DFT results

According to vdW-DF3-opt1, Sb₄SeTe₅ [R3̄m] has a V/N of 31.1 A^3/atom. When Cu2O (Pn-3m) is measured, the volume is 12.97 Å³/atom (diffraction). According to r²SCAN, cuprite (dicopper oxide) has a V/N of 12.9 A^3/atom. According to r²SCAN, Ca₄NAsTe [Cmcm] has a V/N of 24.6 A^3/atom. According to HSE06, Au₂ZnSiS₄ [Pmn2₁] (biaxially strained by -2.4% in the (001) plane) has a V/N of 21.1 A^3/atom. According to optPBE-vdW, tetragonal barium tungsten oxide has a V/N of 17.3 A^3/atom. According to PBEsol, MgCd₃S₄ [R3m] (biaxially strained by -4.5% in the (101̄0) plane) has a V/N of 23.1 A^3/atom. According to PBEsol, NiSbO₂ [C222₁] (uniaxial [100] strain of +3%) has a V/N of 13.4 A^3/atom. According to r2SCAN+rVV10, CaPd2PGe [I4mm] has a V/N of 17.5 A^3/atom.